Simulation summary

Formula  Space group  Functional  Result  lab value
BeO  P6<sub>3</sub>mc  evGW0 from r2SCAN  lowest direct quasiparticle bandgap at the evGW₀ level 11.48 eV  BeO (wurtzite, P63mc): band gap = 10.6 eV
Zn<sub>2</sub>Cu<sub>4</sub>Sr  Pnma  a learned potential, quasi-harmonic to first order, on a structure that the potential relaxed and DFT didn't  orientationally averaged coefficient of linear thermal expansion α at 300 K from a machine-learned interatomic potential 20.5 ppm/K; thermodynamic Grüneisen parameter at 300 K computed with a machine-learned interatomic potential 1.83; thermal pressure coefficient at 300 K from a machine-learning potential 4.54 MPa/K; a-axis CTE at 300 K (MLIP) 24.3 ppm/K; b-axis CTE at 300 K (ML potential) 18.2 ppm/K; MLIP-predicted c-axis CTE at 300 K 18.9 ppm/K  -
Mn3Ni2Cu  P-3m1  r2SCAN  rigidity modulus 55 GPa; E 145 GPa  -
Ba3TeO6  P21/c  r2SCAN  ΔE<sub>f</sub> -2.5 eV per atom  -